DFT results

| compound | symmetry | system | observed | theory | remark | result |
|---|---|---|---|---|---|---|
| Al3PAs2 | I-4m2 | - | - | DFT (PBEsol) | - | C13 58.23 GPa; C33 113.4 GPa; C44 53.70 GPa; VRH Poisson's ratio 0.272; estimated Vickers hardness (empirical correlation) 6.260 GPa; longitudinal wave velocity of the polycrystalline aggregate 6.348 km/s |
| RbO₂ | I4/mmm, No. 139 | - | - | PBE+D3 | - | C13 4.43 GPa; C33 49.97 GPa; C44 2.68 GPa; VRH Poisson's ratio 0.327 |
| ordered Mg₀.₅Zn₀.₅Se | P3m1, No. 156 | - | - | revPBE | - | C13 29.31 GPa; C33 78.88 GPa; C44 16.06 GPa; VRH Poisson's ratio 0.323; longitudinal wave velocity of the polycrystalline aggregate 4.253 km/s; transverse acoustic velocity v_T in polycrystalline form 2.173 km/s |
| breithauptite (NiSb) | P63/mmc | - | - | DFT (PBEsol) | - | C13 89.38 GPa; C33 203.0 GPa; C44 70.66 GPa; VRH Poisson's ratio 0.308; longitudinal wave velocity of the polycrystalline aggregate 4.801 km/s; transverse acoustic velocity v_T in polycrystalline form 2.530 km/s |
| MgZn2S2Se | I-4m2 | - | - | DFT (PBEsol) | - | C13 56.00 GPa; C33 88.31 GPa; C44 35.66 GPa; VRH Poisson's ratio 0.328; longitudinal wave velocity of the polycrystalline aggregate 5.130 km/s; transverse acoustic velocity v_T in polycrystalline form 2.597 km/s |
| CuAl | P-6m2 | - | - | DFT (PBEsol) | - | C13 81.21 GPa; C33 257.4 GPa; C44 52.84 GPa; VRH Poisson's ratio 0.311; longitudinal wave velocity of the polycrystalline aggregate 5.822 km/s; transverse acoustic velocity v_T in polycrystalline form 3.050 km/s |
| InAlP2 | P3m1 | -1.6% biaxial strain in the (0001) plane | - | DFT (PBEsol) | - | C13 46.21 GPa; C33 164.6 GPa; C44 29.08 GPa; E_strain 6.009 meV atom⁻¹; mean in-plane stress (negative in compression) -2.690 GPa; VRH Poisson's ratio 0.306 |
| Ir₂CuAl | P3m1, No. 156 | - | - | DFT (r2SCAN) | - | C13 131.5 GPa; C33 439.1 GPa; C44 90.80 GPa; direction-averaged Drude plasma frequency 4.892 eV; ħω_p,ab 5.384 eV; c-axis Drude plasma frequency 3.716 eV |
| NbAl₂Ir | P4/mmm, No. 123 | - | - | DFT (r2SCAN) | - | C13 139.8 GPa; C33 262.7 GPa; C44 114.9 GPa; direction-averaged Drude plasma frequency 5.500 eV; ħω_p,ab 6.175 eV; c-axis Drude plasma frequency 3.807 eV |
| TiTaCN | P4/mmm | - | - | DFT (PBEsol) | - | C13 122.5 GPa; C33 732.7 GPa; C44 171.6 GPa; VRH Poisson's ratio 0.225; longitudinal wave velocity of the polycrystalline aggregate 7.673 km/s; transverse acoustic velocity v_T in polycrystalline form 4.574 km/s |
| HfNbB2 | R-3m | - | - | DFT (r2SCAN) | - | C13 144.1 GPa; C33 328.1 GPa; C44 161.3 GPa; direction-averaged Drude plasma frequency 6.218 eV; ħω_p,ab 6.282 eV; c-axis Drude plasma frequency 6.088 eV |
| ordered AlAs₀.₅P₀.₅ | R-3m, No. 166 | - | - | DFT (PBEsol) | - | C13 70.84 GPa; C33 151.1 GPa; C44 58.12 GPa; VRH Poisson's ratio 0.286; longitudinal wave velocity of the polycrystalline aggregate 6.482 km/s; transverse acoustic velocity v_T in polycrystalline form 3.549 km/s |
| Zr₂CN | P4/mmm, No. 123 | - | - | DFT-LDA | - | C13 112.7 GPa; C33 571.5 GPa; C44 166.7 GPa; VRH Poisson's ratio 0.213; longitudinal wave velocity of the polycrystalline aggregate 8.490 km/s; transverse acoustic velocity v_T in polycrystalline form 5.128 km/s |
| HfZrCN | P4/mmm, No. 123 | - | - | DFT (PBEsol) | - | C13 108.0 GPa; C33 571.1 GPa; C44 172.7 GPa; direction-averaged Drude plasma frequency 6.252 eV; ħω_p,ab 6.109 eV; c-axis Drude plasma frequency 6.528 eV |
| TiRhCoAl | P4mm | - | - | DFT (PBEsol) | - | C13 152.5 GPa; C33 317.8 GPa; C44 89.29 GPa; direction-averaged Drude plasma frequency 3.289 eV; ħω_p,ab 3.724 eV; c-axis Drude plasma frequency 2.169 eV |
| ZrNbCN | P3m1, No. 156 | - | - | DFT (PBEsol) | - | C13 147.9 GPa; C33 572.5 GPa; C44 125.1 GPa; direction-averaged Drude plasma frequency 3.644 eV; ħω_p,ab 3.047 eV; c-axis Drude plasma frequency 4.612 eV |
| PdCuSn2 | P-3m1 | - | - | DFT (PBEsol) | - | C13 80.59 GPa; C33 170.9 GPa; C44 62.83 GPa; direction-averaged Drude plasma frequency 7.289 eV; ħω_p,ab 7.761 eV; c-axis Drude plasma frequency 6.237 eV |
| D022 NbGa₃ | - | - | - | DFT (PBEsol) | - | C13 58.15 GPa; C33 275.9 GPa; C44 88.12 GPa; VRH Poisson's ratio 0.214; longitudinal wave velocity of the polycrystalline aggregate 5.753 km/s; transverse acoustic velocity v_T in polycrystalline form 3.470 km/s |
| Hf₂VTiN₄ | I4/mmm, No. 139 | - | - | DFT (PBEsol) | not the ground state | C13 103.7 GPa; C33 632.0 GPa; C44 130.6 GPa; largest single-site spin moment (m_max) 1.028 Bohr magnetons; VRH Poisson's ratio 0.238; longitudinal wave velocity of the polycrystalline aggregate 6.918 km/s |
| PbTiO3 | P4mm | at 4 GPa | PbTiO3 (P4mm) at ambient pressure: C44 = 65 GPa (single crystal, Brillouin scattering); PbTiO3 (perovskite, P4mm) at ambient pressure: Poisson's ratio = 0.2 (ceramic, approximate); PbTiO3 (tetragonal, P4mm) at ambient pressure: C13 = 70 GPa, C33 = 66 GPa | DFT (PBEsol) | - | C13 103.2 GPa; C33 139.8 GPa; C44 64.60 GPa; VRH Poisson's ratio 0.289; longitudinal wave velocity of the polycrystalline aggregate 5.330 km/s; transverse acoustic velocity v_T in polycrystalline form 2.902 km/s |
| AlNbRu₂ | P4/mmm, No. 123 | - | - | DFT (PBEsol) | - | C13 155.6 GPa; C33 424.2 GPa; C44 107.6 GPa; direction-averaged Drude plasma frequency 3.917 eV; ħω_p,ab 4.447 eV; c-axis Drude plasma frequency 2.544 eV |
| AgCuSn2 | P-3m1 | - | - | DFT (r2SCAN) | - | C13 49.43 GPa; C33 119.2 GPa; C44 35.43 GPa; direction-averaged Drude plasma frequency 7.487 eV; ħω_p,ab 8.017 eV; c-axis Drude plasma frequency 6.293 eV |
| TaIrCo₂ | P4/mmm, No. 123 | - | - | DFT (PBEsol) | - | C13 202.1 GPa; C33 445.6 GPa; C44 207.8 GPa; direction-averaged Drude plasma frequency 4.532 eV; ħω_p,ab 4.310 eV; c-axis Drude plasma frequency 4.946 eV |
| BaAgTeF | P4/nmm, No. 129 | - | - | DFT (PBEsol) | - | C13 39.87 GPa; C33 50.99 GPa; C44 16.83 GPa; VRH Poisson's ratio 0.336; longitudinal wave velocity of the polycrystalline aggregate 3.268 km/s; transverse acoustic velocity v_T in polycrystalline form 1.624 km/s |
| In₂AlN₃ | P-3m1, No. 164 | uniaxial strain ∥ [0001]: +1.2% | - | DFT (PBEsol) | - | C13 85.88 GPa; C33 414.8 GPa; C44 103.6 GPa; E_strain 1.884 meV atom⁻¹; uniaxial stress (+ tensile, − compressive) 4.588 GPa; VRH Poisson's ratio 0.253 |
| TaTiW₂ | P4/mmm, No. 123 | - | - | DFT (r2SCAN) | - | C13 189.9 GPa; C33 311.7 GPa; C44 65.97 GPa; direction-averaged Drude plasma frequency 7.944 eV; ħω_p,ab 7.868 eV; c-axis Drude plasma frequency 8.094 eV |
| ordered AlP₀.₅Sb₀.₅ | P-4m2, No. 115 | uniaxial strain ∥ [001]: +1.5% | - | DFT (PBEsol) | - | C13 47.92 GPa; C33 103.0 GPa; C44 44.50 GPa; E_strain 1.164 meV atom⁻¹; uniaxial stress (+ tensile, − compressive) 1.037 GPa; VRH Poisson's ratio 0.270 |
| TiCu₂Al | P4mm, No. 99 | - | - | DFT (PBEsol) | - | C13 133.0 GPa; C33 145.1 GPa; C44 104.1 GPa; direction-averaged Drude plasma frequency 4.507 eV; ħω_p,ab 4.378 eV; c-axis Drude plasma frequency 4.755 eV |
| HgZn₂S₃ | P3m1, No. 156 | - | - | DFT (PBEsol) | - | C13 48.58 GPa; C33 131.6 GPa; C44 23.13 GPa; VRH Poisson's ratio 0.337; longitudinal wave velocity of the polycrystalline aggregate 4.325 km/s; transverse acoustic velocity v_T in polycrystalline form 2.145 km/s |
| wurtzite AlN | P63mc | at 3 GPa | AlN (P63mc) at ambient pressure: C13 = 98.9 GPa (single crystal, 300 K), Poisson's ratio = 0.234 (ceramic, sample density 3.254 g/cm3), longitudinal speed of sound = 10.4 km/s, transverse speed of sound = 6360 m/s; AlN (hexagonal, P63mc) at ambient pressure: C44 = 118 GPa (single crystal, 298 K); AlN (wurtzite, P63mc) at ambient pressure: C33 = 384.3 GPa | DFT (PBEsol) | - | C13 118.9 GPa; C33 366.3 GPa; C44 111.7 GPa; VRH Poisson's ratio 0.264; longitudinal wave velocity of the polycrystalline aggregate 10.64 km/s; transverse acoustic velocity v_T in polycrystalline form 6.022 km/s |
| Mo₂RhPt | P4mm, No. 99 | - | - | DFT (PBEsol) | - | C13 219.0 GPa; C33 417.6 GPa; C44 104.7 GPa; direction-averaged Drude plasma frequency 5.867 eV; ħω_p,ab 6.516 eV; c-axis Drude plasma frequency 4.283 eV |
| TiAl3-type TlPd₃ | - | - | - | DFT (PBEsol) | - | C13 155.3 GPa; C33 193.4 GPa; C44 77.37 GPa; VRH Poisson's ratio 0.371; longitudinal wave velocity of the polycrystalline aggregate 4.110 km/s; transverse acoustic velocity v_T in polycrystalline form 1.860 km/s |